Calculated properties

Task: estimate the r²SCAN+rVV10 result for rhombohedral Cl8 Na1 Sc3 (space group R-3m).
Answer: heat of formation -2.32 eV atom⁻¹

Q: What does r²SCAN+rVV10 give for orthorhombic Cl1 H2 O2 Tm1 (space group Pnma)?
A: The heat of formation is -2.40 eV atom⁻¹.

Task: estimate the DFT-r2SCAN result for monoclinic Ba3 Ge2 In4 (space group C2/m).
Answer: heat of formation -0.61 eV atom⁻¹

Experimentally, As2 Pt1 (Pa-3) has a formation enthalpy of -175.7 kJ/mol (powder, 298 K, torsion effusion decomposition pressures).
Task: estimate the DFT-r2SCAN result for orthorhombic As2 Pt1 (space group Pnnm).
Answer: heat of formation -0.56 eV atom⁻¹

Q: What does r²SCAN+rVV10 give for triclinic C₁₀H₈N₁₄Zn (space group P-1)?
A: The heat of formation is 0.21 eV atom⁻¹.

Task: estimate the DFT-r2SCAN result for K2LiPaO4 (space group P2/m).
Answer: heat of formation -2.71 eV atom⁻¹

Task: estimate the r²SCAN+rVV10 result for hexagonal Pd1 Sb1 Sr1 (space group P-6m2).
Answer: heat of formation -1.00 eV atom⁻¹

Q: What does r²SCAN+U+rVV10 give for Rb3MnCl6 (space group P21/c)?
A: The heat of formation is -1.86 eV atom⁻¹.